Calculated properties

When TaNb3C2N2 (P-6m2) is calculated with DFT (r2SCAN), the cell length a is 3.033 Å, the cell length c is 10.95 Å, the density ρ is 9.745 g/cm³ and the nearest-neighbor distance averaged over all atoms is 2.197 Å.
We ran r2SCAN+D3(BJ) on SnSTe (P63mc) (+1% axial strain in the [1-100] direction) and found that its cell length a is 3.922 Å, its cell length c is 12.35 Å, its density ρ is 5.662 g/cm³, its nearest-neighbor distance averaged over all atoms is 2.729 Å, its minimum first-shell coordination distance d_min of Te is 2.884 Å and its longest Te bond length in the first coordination shell is 2.886 Å.
We ran DFT (r2SCAN) on La2Ge2Se (R-3m) (at 2 GPa) and found that its cell length a is 4.316 Å, its cell length c is 23.57 Å, its density ρ is 6.578 g/cm³, its nearest-neighbor distance averaged over all atoms is 2.869 Å, its minimum first-shell coordination distance d_min of Se is 3.111 Å and its longest Se bond length in the first coordination shell is 3.111 Å.
When YPd5Sb (P4/mmm) is calculated with DFT (PBEsol), the cell length a is 4.111 Å, the cell length c is 7.283 Å, the density ρ is 10.02 g/cm³ and the nearest-neighbor distance averaged over all atoms is 2.697 Å.
When Pb3SSe2 (C2/m) is calculated with DFT (PBEsol), the cell length a is 7.397 Å, the length of lattice vector b is 12.81 Å, the cell length c is 4.266 Å, the density ρ is 8.162 g/cm³, the nearest-neighbor distance averaged over all atoms is 2.992 Å and the mean Pb–neighbor distance (6 nearest neighbors) is 3.020 Å.
When Mo2Cr3Fe (R-3m) (12 GPa) is calculated with DFT (r2SCAN), the cell length a is 4.632 Å, the cell length c is 11.72 Å, the density ρ is 9.231 g/cm³, the nearest-neighbor distance averaged over all atoms is 2.460 Å, the minimum first-shell coordination distance d_min of Cr is 2.316 Å and the longest Cr bond length in the first coordination shell is 2.368 Å.
We ran hybrid DFT (HSE06) on CuAlSnSe4 (I-4) ((001) in-plane biaxial strain of -1%) and found that its cell length a is 5.604 Å, its cell length c is 11.21 Å, its density ρ is 4.954 g/cm³, its nearest-neighbor distance averaged over all atoms is 2.431 Å, its minimum first-shell coordination distance d_min of Al is 2.403 Å and its longest Al bond length in the first coordination shell is 2.403 Å.
When LiRuF6 (P312) ((11-20) in-plane biaxial strain of +1%) is calculated with hybrid DFT (HSE06), the cell length a is 4.984 Å, the cell length c is 4.703 Å, the density ρ is 3.674 g/cm³, the nearest-neighbor distance averaged over all atoms is 1.886 Å, the minimum first-shell coordination distance d_min of Ru is 1.856 Å and the longest Ru bond length in the first coordination shell is 1.857 Å.
We ran DFT (r2SCAN) on NaBrF2 (P63/mmc) and found that its cell length a is 3.765 Å, its cell length c is 11.78 Å, its density ρ is 3.235 g/cm³ and its nearest-neighbor distance averaged over all atoms is 2.088 Å.
We ran DFT (r2SCAN) on YNiHgSi2 (I-4m2) and found that its cell length a is 4.076 Å, its cell length c is 10.40 Å, its density ρ is 7.775 g/cm³ and its nearest-neighbor distance averaged over all atoms is 2.543 Å.
When TiNbMoZn (P4mm) (-2% uniaxial strain along [001]) is calculated with DFT (r2SCAN), the cell length a is 3.278 Å, the cell length c is 5.905 Å, the density ρ is 7.908 g/cm³, the nearest-neighbor distance averaged over all atoms is 2.728 Å, the minimum first-shell coordination distance d_min of Mo is 2.727 Å and the longest Mo bond length in the first coordination shell is 3.278 Å.
When TiGaSi (Cmcm) (+0.8% axial strain in the [010] direction) is calculated with DFT (r2SCAN), the cell length a is 3.637 Å, the length of lattice vector b is 13.70 Å, the cell length c is 3.616 Å, the density ρ is 5.370 g/cm³, the nearest-neighbor distance averaged over all atoms is 2.543 Å and the minimum first-shell coordination distance d_min of Si is 2.465 Å.
When Rb3YI6 (R-3) is calculated with hybrid DFT (HSE06), the cell length a is 9.196 Å, the cell length c is 21.46 Å, the density ρ is 3.508 g/cm³, the nearest-neighbor distance averaged over all atoms is 3.234 Å and the mean Rb–neighbor distance (6 nearest neighbors) is 3.735 Å.
When Zn3CoN (P4/mmm) is calculated with DFT (r2SCAN), the cell length a is 4.144 Å, the cell length c is 3.628 Å, the density ρ is 7.173 g/cm³, the nearest-neighbor distance averaged over all atoms is 2.105 Å, the minimum first-shell coordination distance d_min of Co is 1.814 Å and the longest Co bond length in the first coordination shell is 1.814 Å.
We ran DFT (r2SCAN) on Pt2Cu2AsPS4 (Cm) (4 GPa) and found that its cell length a is 15.59 Å, its length of lattice vector b is 3.688 Å, its cell length c is 5.752 Å, its density ρ is 7.545 g/cm³, its nearest-neighbor distance averaged over all atoms is 2.231 Å and its minimum first-shell coordination distance d_min of Cu is 2.205 Å.
We ran DFT (PBEsol) on LiLaNBr (R3m) and found that its cell length a is 3.843 Å, its cell length c is 19.60 Å, its density ρ is 4.764 g/cm³ and its nearest-neighbor distance averaged over all atoms is 2.178 Å.
We ran DFT (PBEsol) on CsRb3I8 (Cm) and found that its cell length a is 20.91 Å, its length of lattice vector b is 6.823 Å, its cell length c is 9.536 Å, its density ρ is 3.853 g/cm³, its nearest-neighbor distance averaged over all atoms is 3.265 Å and its angle β between the conventional lattice vectors a and c is 117.1 °.
We ran DFT (r2SCAN) on CaMo2O5 (P21/m) (+1.5% biaxial strain in the (100) plane) and found that its cell length a is 5.164 Å, its length of lattice vector b is 3.387 Å, its cell length c is 12.00 Å, its density ρ is 4.935 g/cm³, its nearest-neighbor distance averaged over all atoms is 1.943 Å and its minimum first-shell coordination distance d_min of Ca is 2.384 Å.
When Pd3In (Immm) is calculated with DFT (r2SCAN), the cell length a is 4.119 Å, the length of lattice vector b is 4.125 Å, the cell length c is 7.527 Å, the density ρ is 11.27 g/cm³, the nearest-neighbor distance averaged over all atoms is 2.789 Å and the mean In–neighbor distance (12 nearest neighbors) is 2.832 Å.
When TiMo2Pt (Ama2) is calculated with DFT (r2SCAN), the cell length a is 4.988 Å, the length of lattice vector b is 7.121 Å, the cell length c is 7.005 Å, the density ρ is 11.61 g/cm³ and the nearest-neighbor distance averaged over all atoms is 2.537 Å.
When B4 MgSe (+1.5% axial strain in the [11-20] direction) is calculated with DFT (r2SCAN), the cell length a is 4.211 Å, the cell length c is 6.778 Å, the density ρ is 3.260 g/cm³, the nearest-neighbor distance averaged over all atoms is 2.571 Å, the minimum first-shell coordination distance d_min of Se is 2.571 Å and the longest Se bond length in the first coordination shell is 2.578 Å. In the lab, unstrained MgSe (hexagonal, P63mc) shows a = 4.145, c = 6.723 Å. In the lab, unstrained MgSe (rock salt, Fm-3m) shows a density of 4.2 g/cm³.
We ran DFT (r2SCAN) on tetragonal SrWO4 and found that its cell length a is 5.431 Å, its cell length c is 11.93 Å, its density ρ is 6.330 g/cm³, its nearest-neighbor distance averaged over all atoms is 1.918 Å, its minimum first-shell coordination distance d_min of W is 1.786 Å and its longest W bond length in the first coordination shell is 1.786 Å. Experiment gives SrWO4 (I41/a) a = 5.4, c = 11.9 Å (tetragonal) and a density of 6.35 g/cm³ (scheelite, calculated from X-ray cell).
When B11 TiAg (P4/nmm) is calculated with DFT (r2SCAN), the cell length a is 2.900 Å, the cell length c is 8.150 Å, the density ρ is 7.548 g/cm³, the nearest-neighbor distance averaged over all atoms is 2.844 Å, the minimum first-shell coordination distance d_min of Ag is 2.900 Å and the longest Ag bond length in the first coordination shell is 2.930 Å. In the lab, it shows a = 4.11 Å (tP4).
We ran DFT (r2SCAN) on MgInAlTe4 (I-4) and found that its cell length a is 6.238 Å, its cell length c is 12.34 Å, its density ρ is 4.678 g/cm³, its nearest-neighbor distance averaged over all atoms is 2.688 Å, its minimum first-shell coordination distance d_min of Te is 2.637 Å and its longest Te bond length in the first coordination shell is 2.817 Å.
When Pt5In (P2/m) is calculated with DFT (r2SCAN), the cell length a is 4.027 Å, the length of lattice vector b is 3.960 Å, the cell length c is 6.309 Å, the density ρ is 18.98 g/cm³, the nearest-neighbor distance averaged over all atoms is 2.788 Å and the mean In–neighbor distance (12 nearest neighbors) is 2.827 Å.
When PbTl2Se2O8 (R-3m) is calculated with DFT (r2SCAN), the cell length a is 5.781 Å, the cell length c is 22.23 Å, the density ρ is 6.985 g/cm³ and the nearest-neighbor distance averaged over all atoms is 1.881 Å.
We ran r2SCAN+D3(BJ) on 1T-HfSe2 (P-3m1) (-0.5% axial strain in the [11-20] direction) and found that its cell length a is 3.742 Å, its cell length c is 6.205 Å, its density ρ is 7.448 g/cm³, its nearest-neighbor distance averaged over all atoms is 2.659 Å, its minimum first-shell coordination distance d_min of Se is 2.659 Å and its longest Se bond length in the first coordination shell is 2.663 Å. Measurements on unstrained HfSe2 (P-3m1) find a density of 7.46 g/cm³. Measurements on unstrained HfSe2 (hexagonal, P-3m1) find a = 3.75 Å.
We ran DFT (r2SCAN) on Zr2Co2Cu (Immm) and found that its cell length a is 3.990 Å, its length of lattice vector b is 5.140 Å, its cell length c is 7.428 Å, its density ρ is 7.932 g/cm³ and its nearest-neighbor distance averaged over all atoms is 2.429 Å.
When CdZnS2 (P-4m2) (at 1.5 GPa) is calculated with DFT (r2SCAN), the cell length a is 3.925 Å, the cell length c is 5.680 Å, the density ρ is 4.590 g/cm³, the nearest-neighbor distance averaged over all atoms is 2.381 Å, the minimum first-shell coordination distance d_min of S is 2.337 Å and the longest S bond length in the first coordination shell is 2.514 Å.
We ran DFT (r2SCAN) on β-ZrSi (Cmcm) (+3% biaxial strain in the (010) plane) and found that its cell length a is 3.883 Å, its length of lattice vector b is 9.825 Å, its cell length c is 3.872 Å, its density ρ is 5.365 g/cm³, its nearest-neighbor distance averaged over all atoms is 2.606 Å and its minimum first-shell coordination distance d_min of Si is 2.474 Å. As measured, ZrSi (Cmcm) has a = 3.752, b = 9.9, c = 3.749 Å (powder, Debye-Scherrer X-ray diffraction, on the paper's own axes). As measured, unstrained ZrSi (B27 orthorhombic, Pnma) has a density of 5.56 g/cm³.
We ran DFT (r2SCAN) on SnGe (P-6m2) (-1.5% uniaxial strain along [0001]) and found that its cell length a is 4.327 Å, its cell length c is 7.032 Å, its density ρ is 5.574 g/cm³, its nearest-neighbor distance averaged over all atoms is 2.555 Å, its minimum first-shell coordination distance d_min of Ge is 2.463 Å and its longest Ge bond length in the first coordination shell is 2.647 Å.
When Hg7S2Se2Te3 (R3m) is calculated with DFT (PBEsol), the cell length a is 4.399 Å, the cell length c is 75.61 Å, the density ρ is 7.899 g/cm³ and the nearest-neighbor distance averaged over all atoms is 2.648 Å.